{"compound": "Zr2TaNb2N5", "space_group": "R3m, no. 160", "system": "-2.25% biaxial strain in the (0001) plane", "method": "PBEsol", "lattice strain perpendicular to the (0001) planes [%]": 2.595}
{"compound": "MnCoSn2O6", "space_group": "R3, no. 146", "system": "-1.2% biaxial strain in the (0001) plane", "method": "rigid-ion Morse (force field)", "strain energy [meV per atom]": 2.969, "average of the two in-plane principal stresses (tension taken as positive) [GPa]": -3.444}
{"compound": "Li2C3", "space_group": "C2/m, no. 12", "system": "on the lattice of Li2N3", "method": "PBE+D3(BJ)", "computed energy gap [eV]": 0.0}
{"compound": "Pb2SnTiO6", "space_group": "Pmm2, no. 25", "system": "+4.5% shear strain between [100] and [001]", "method": "CHGNet 0.3.0 (machine-learned potential)", "strain energy [meV per atom]": 2.234, "τ [GPa]": 0.804}
{"compound": "NiAl2", "space_group": "I4/mmm", "system": "-1% biaxial strain in the (001) plane", "method": "PBEsol", "remark": "without LO-TO splitting", "highest optical phonon frequency at Γ [cm⁻¹]": 448}
{"compound": "InGaS2", "space_group": "P-6m2", "method": "SevenNet-l3i5+D3(BJ) (machine-learned potential)", "E_f [eV atom⁻¹]": -0.6}
{"compound": "ordered Mg0.5Zn0.5Se", "space_group": "P3m1, no. 156", "method": "PBEsol+U", "harmonic average of the effective mass of holes over crystal directions [m_0]": 0.351, "Voigt–Reuss–Hill shear modulus [GPa]": 19.03, "Young's modulus E in the Hill approximation [GPa]": 51.13, "C11 [GPa]": 81.58, "C12 [GPa]": 43.05}
{"compound": "ordered Mg0.25Zn0.75O", "space_group": "Amm2, no. 38", "system": "-2% uniaxial strain along [010]", "method": "WC", "computed Eg (direct) [eV]": 1.196, "measured": "Mg0.25Zn0.75O (alloy, wurtzite, P63mc): band gap 3.8 eV (film, 300 K, optical absorption)"}
{"compound": "LaRu2P2", "space_group": "I4/mmm, no. 139", "system": "-2.4% biaxial strain in the (110) plane", "method": "r2SCAN", "lattice strain perpendicular to the (110) planes [%]": 1.046}
{"compound": "NiCu7", "space_group": "C2/m, no. 12", "method": "PET-OMat-S (machine-learned potential)", "cell volume per atom [Å^3/atom]": 12}
{"compound": "hexagonal WC", "method": "PBE+SOC", "E_f [eV atom⁻¹]": -0.2, "measured": "formation enthalpy -38.07 kJ/mol (298 K)"}
{"compound": "half-Heusler TbNiSb", "space_group": "F-43m", "method": "PBEsol", "magnetization M [Bohr magnetons per atom]": 2.0}
{"compound": "Be2TiGeO6", "space_group": "R3", "method": "MACE-MPA-0 (machine-learned potential)", "C44 [GPa]": 5.91}
{"compound": "BaSrHf2O6", "space_group": "P4/mmm, no. 123", "system": "at 7.5 GPa", "method": "PBE", "cell volume per atom [Å^3/atom]": 14}
{"compound": "HfSTe", "system": "sheet, +1% biaxial strain in its plane", "method": "PET-MAD-S 1.6 (machine-learned potential)", "lowest q = 0 optical phonon frequency ν_opt (minus sign if imaginary) [cm⁻¹]": 95.20}
{"compound": "TiMoH", "space_group": "Cm, no. 8", "system": "-2.4% biaxial strain in the (100) plane", "method": "r2SCAN", "DOS within ~0.2 eV of EF [states/eV per atom]": 0.687, "Fermi velocity averaged over the Fermi surface [10⁵ m/s]": 3.689}
{"compound": "AuIn", "space_group": "Cmmm, no. 65", "system": "at 4.5 GPa", "method": "PBEsol", "cell volume per atom [Å^3/atom]": 19}
{"compound": "HfZr2TiO8", "space_group": "P2, no. 3", "system": "+0.75% shear strain between [010] and [001]", "method": "r2SCAN", "strain energy [meV per atom]": 0.115, "τ [GPa]": 0.358}
{"compound": "Pd3Ni3GeSi2", "space_group": "P-6, no. 174", "method": "SevenNet-l3i5 (machine-learned potential)", "remark": "without LO-TO splitting", "highest optical phonon frequency at Γ [cm⁻¹]": 350}
{"compound": "24R-ZnS", "system": "-1% uniaxial strain along [0001]", "method": "CHGNet 0.3.0+D3(BJ) (machine-learned potential)", "cell volume per atom [Å^3/atom]": 20, "measured": "unstrained ZnS (10-layer polytype, P63mc): volume 19.76 Å³/atom (diffraction)"}
{"compound": "Fe2PtNi", "space_group": "P2/m, no. 10", "method": "LDA", "magnetization M [Bohr magnetons per atom]": 1.5}
{"compound": "PtCu5Al2", "space_group": "R-3m, no. 166", "method": "EAM (force field)", "compression modulus [GPa]": 98}
{"compound": "Ta3TiC4", "space_group": "Cmmm, no. 65", "method": "BLYP", "DOS within ~0.2 eV of EF [states/eV per atom]": 0.340}
{"compound": "Lu2ScAlO6", "space_group": "R-3, no. 148", "method": "SevenNet-l3i5 (machine-learned potential)", "E_f [eV atom⁻¹]": -3.4}